DFT results

We ran PBEsol on PuSi in F-43m, cubic (remark: not the ground state) and found that its V/N is 31.7 Å^3/atom. When PuSi (Pnma) is measured, the volume is 21.85 Å³/atom (diffraction).
When ZrNi<sub>2</sub>Si<sub>2</sub> in I4/mmm, tetragonal is calculated with LDA, the V/N is 13.1 Å^3/atom. Experimentally, ZrNi2Si2 (I4/mmm) has a volume of 13.61 Å³/atom (diffraction).
When GaBN<sub>2</sub> in C2/m, monoclinic is calculated with r²SCAN+rVV10 (remark: doubtful), the directionally averaged hole effective mass (harmonic mean) is 0.728 m0.
When Mg<sub>2</sub>CuAlS<sub>4</sub> in I-42m, tetragonal is calculated with r²SCAN-L, the V/N is 20.3 Å^3/atom.
We ran rev-vdW-DF2 on Ge<sub>5</sub>S<sub>3</sub>Se<sub>6</sub>Te in P3m1, trigonal and found that its V/N is 22.4 Å^3/atom.
We ran r²SCAN on Nb<sub>6</sub>PdGa in P3, trigonal and found that its density of states within about 0.4 eV of the Fermi energy is 0.963 states/eV per atom and its energy relative to the Pm-3 ordering is -29.16 meV atom⁻¹.
When L12 Pt<sub>3</sub>Ge is calculated with HISS, the bulk modulus B<sub>0</sub> is 246 GPa.
When Pr<sub>3</sub>Sn in Pm-3m, cubic is calculated with HSE06, the calculated band gap is 0.00 eV.
We ran r²SCAN+rVV10 on TlNiRhCl<sub>6</sub> in P-31m, trigonal and found that its formation energy from the elements is -0.98 eV/atom.
When Ti<sub>3</sub>SnSe<sub>3</sub>Te<sub>5</sub> in P3m1, trigonal is calculated with r²SCAN+rVV10, the density of states within about 0.4 eV of the Fermi energy is 0.500 states/eV per atom.
We ran PBEsol on LiCd<sub>2</sub>GaS<sub>4</sub> in I-4, tetragonal (on the lattice of LiCd2GaSe4) and found that its G<sub>VRH</sub> is 19.91 GPa, its isotropic Young's modulus in the Voigt–Reuss–Hill (VRH) scheme is 47.91 GPa, its C<sub>11</sub> is 45.77 GPa, its C<sub>12</sub> is 18.46 GPa and its C<sub>13</sub> is 17.30 GPa.
When VMoIr10 in Imm2 is calculated with SG4, the calculated band gap is 0.00 eV.
We ran HSE06 on MgCd<sub>2</sub>Hg<sub>2</sub>Se<sub>5</sub> in I-4m2, tetragonal (+0.8% biaxial strain in the (001) plane) and found that its calculated band gap is 0.98 eV.
When BaPt3Cu2 in P6/mmm (-1.2% uniaxial strain along [0001]) is calculated with PBEsol, the density of states within about 0.2 eV of the Fermi energy is 0.558 states/eV per atom, the E(ε) − E(0) is 1.921 meV atom⁻¹ and the axial stress under uniaxial loading (tensile positive) is -2.176 GPa.
We ran rev-vdW-DF2 on SnMo2S8 in P-3m1 and found that its formation energy from the elements is -0.20 eV/atom.
We ran rigid-ion Morse (force field) on CoSnO<sub>3</sub> in R-3, rhombohedral (-1% uniaxial strain along [0001]) and found that its E(ε) − E(0) is 0.702 meV atom⁻¹ and its axial stress under uniaxial loading (tensile positive) is -1.910 GPa.